tungsten trioxide (WO3) (space group Pm-3m, no. 221), uniaxial [110] strain of -1%
functional: DFT-PBE
E_strained − E_unstrained: 1.018 meV per atom
applied uniaxial stress (σ > 0 for tension): -2.351 GPa

Rh3FeAsP2 (space group Pnma, no. 62)
functional: DFT-PBE
max. atomic spin moment ms: 0.000 Bohr magnetons

α-quartz silica
functional: HSE06@PBE
calculated Eg (direct): 7.971 eV
experimental value: SiO2 (P42/mnm): optical gap 8.75 eV (single crystal, 290 K, optical absorption threshold)

matlockite-type yttrium oxychloride
functional: PBE0
calculated Eg (direct): 7.136 eV

Mo2WTiSi8 (space group I-4m2, no. 119)
functional: PET-OMAD-S (machine-learned potential)
softest optical mode frequency at q = 0 (negative if unstable): 158.2 cm^-1

CFTS (Cu2FeSnS4) (space group I-42m, no. 121), uniaxial [110] strain of +4.5%
functional: DFT-PBE
density of electronic states g(E) within roughly 0.2 eV on either side of the Fermi level: 0.338 states/eV per atom
spin polarisation of the electronic states near the Fermi level: -58.43 %
max. atomic spin moment ms: 3.072 Bohr magnetons
E_strained − E_unstrained: 9.238 meV per atom
applied uniaxial stress (σ > 0 for tension): 3.285 GPa

TiAl2SrO6 (space group P4/mmm, no. 123)
functional: DFT-r2SCAN
me*: 0.98 m_e

molybdenum monocarbide (MoC) (space group F-43m, no. 216)
functional: DFT-PBE
cell volume per atom: 13.0 Å3/atom

rock-salt LaAs (space group Fm-3m), at 2 GPa
functional: DFT-PBEsol
a-axis lattice constant: 6.059 Å
D_calc: 6.385 g/cm3
average nearest-neighbour interatomic distance: 3.030 Å
minimum first-shell coordination distance d_min of La: 3.030 Å
distance from La to its farthest first-shell neighbor: 3.030 Å
volume change: -2.609 %
experimental value: LaAs (rock salt, Fm-3m) at ambient pressure: a = 6.14 Å

ordered Mg0.25Zn0.75S (space group Pm-3m, no. 221), 7.5 GPa
functional: DFT-PBEsol
remark: doubtful
density of electronic states g(E) within roughly 0.2 eV on either side of the Fermi level: 0.087 states/eV per atom

Hg3SSeTe (space group P3m1, no. 156), +0.8% isotropic strain within the (0001) plane
functional: revPBE
E_strained − E_unstrained: 0.791 meV per atom
half-trace of the in-plane stress tensor (compression negative): 0.520 GPa

TiGe2O6 (space group C2, no. 5), -2% isotropic strain within the (010) plane
functional: DFT-PBE
cell volume per atom: 15.6 Å3/atom